Calculated properties

Formula & Symmetry & System & observed & Method & Remark & Result \\
\hline
sodium yttrium sulfate & I-4, No. 82 & - & - & r²SCAN & - & net magnetic moment μ 0.00 Bohr magnetons per atom \\
Ca3FeAlHf2SiO12 & I-42d, No. 122 & - & - & r2SCAN+U (on a learned potential's structures, which DFT didn't relax again where its forces were small, with any size correction from that potential's own relaxations) & here with no correction for the supercell's size & lowest energy barrier for long-range migration of interstitial Cu 0.752 eV \\
MgZrN2 & I41/amd, No. 141 & - & - & r²SCAN & - & dominant Raman peak position (shifts > 50 cm⁻¹) 534 cm^-1; absolute Raman efficiency of the dominant line at wavenumbers greater than 50 cm⁻¹ 2663.5 10⁻⁹ per cm and steradian; differential Raman cross-section per unit volume summed over all non-LO lines above 50 cm⁻¹ 4200.2 10⁻⁹ per cm and steradian; integrated intensity of the strongest Raman mode normalized to the total spectral area 63 %; highest zone-centre vibrational wavenumber excluding the longitudinal-optical (LO) shift 557 cm^-1 \\
Zr2N2Se & P63/mmc, No. 194 & - & - & r²SCAN & - & K0 160 GPa \\
Hf2CuAl3 & R-3m, No. 166 & - & - & r²SCAN & the magnetic order is undecided & net magnetic moment μ 0.10 Bohr magnetons per atom \\
ScGa15Mo8O48 & Fmm2, No. 42 & - & - & r2SCANh & - & volume per atom 10.3 Å^3/atom \\
KAsO2NH & R-3, No. 148 & - & - & r²SCAN & - & calculated VBM–CBM gap 4.53 eV \\
Li2PdSn & F-43m, No. 216 & - & - & r²SCAN & - & net magnetic moment μ 0.00 Bohr magnetons per atom \\
Co3GaN & Pm-3m & - & - & r²SCAN & - & ΔHf -0.08 eV/atom \\
Li2BaSi & Pmmn, No. 59 & - & - & r2SCAN+rVV10 & - & K0 29 GPa \\
Na2AuSb & Cmcm, No. 63 & - & - & r2SCAN+rVV10 & - & theoretical density 6.07 g cm⁻³; energy relative to the most stable decomposition products -46 meV per atom; cohesive energy 2.72 eV/atom \\
BaAl2Ti2O8 & P-3, No. 147 & - & - & r²SCAN & - & volume per atom 16.4 Å^3/atom \\
Ti3Cu4 & I4/mmm, No. 139 & - & - & GGA-PBEsol & - & average surface energy of the equilibrium crystal shape 2.184 J/m2; particle flatness (Wulff model) 1; elongation of the Wulff polyhedron 1.06; formation energy of a 5 nm nanoparticle 0.096 eV/atom \\
CsBiSiS4 (110) surface & P21/c, No. 14 & - & - & r2SCAN+rVV10 & perhaps lowered by a distortion & γ_surf 0.26 J/m2 \\
TaVO4 & I41md, No. 109 & - & - & r2SCAN+U & - & volume per atom 11.1 Å^3/atom \\
LaMg5Ga2 & Immm, No. 71 & - & - & r2SCAN+rVV10 & - & volume per atom 22.9 Å^3/atom \\
Mg7SiN6 & Ibam & (112) surface & - & r²SCAN & - & γ_surf 1.54 J/m2 \\
YPt8 & I4/mmm, No. 139 & - & - & r²SCAN & - & volume per atom 16.1 Å^3/atom \\
Fe3In (110) surface & Pm-3m, No. 221 & - & - & r²SCAN & - & γ_surf 1.64 J/m2 \\
SrZn4 & Cmcm, No. 63 & NSP calculation & - & r²SCAN & - & theoretical density 5.79 g cm⁻³; cohesive energy 1.77 eV/atom; N(EF) 0.494 per eV per atom \\
Re3Fe13 & Amm2, No. 38 & - & - & r²SCAN & - & largest atomic magnetic moment 2.77 Bohr magnetons; saturation magnetic polarisation Js 1.90 T; magnitude of the spin polarization at the Fermi level 32 %; min(E_non-FM) − EFM 67 meV per magnetic atom \\
Sr2LaTa3O11 & Imm2, No. 44 & - & - & r²SCAN & - & theoretical density 7.21 g cm⁻³; energy relative to the most stable decomposition products 12 meV per atom; cohesive energy 7.05 eV/atom \\
V & Pm-3m & no spin & V (Im-3m): volume 13.83 Å³/atom (diffraction) & r²SCAN & - & volume per atom 13.4 Å^3/atom \\
AgCuIn2Se4 & I-4, No. 82 & - & - & r2SCAN+rVV10 & - & K0 60 GPa \\
LiMgPtSb & F-43m, No. 216 & - & - & r2SCAN+rVV10 & - & K0 98 GPa \\
SrAl2SiO3N2 & P212121 & - & - & r²SCAN & - & volume per atom 12.5 Å^3/atom \\
V2Ru & I4/mmm & (213) surface & - & r²SCAN & - & workfunction 4.16 eV \\
NiCuAl & P-3m1 & (01-12) surface, no spin & - & r²SCAN & - & γ_surf 1.80 J/m2 \\
Sc2OsCd (111) surface & Fm-3m, No. 225 & - & - & r²SCAN & - & workfunction 3.39 eV \\
Mg4Ti5NbO16 & P1 & - & - & r2SCANh & - & ΔHf -3.17 eV/atom \\
Ti3Tc2Pd & P-3m1, No. 164 & - & - & r²SCAN & - & shear modulus G 94 GPa; Young's modulus of elasticity 244 GPa \\
Ag2MgGeO4 (112) surface & I-4, No. 82 & - & - & r²SCAN & - & γ_surf 0.89 J/m2 \\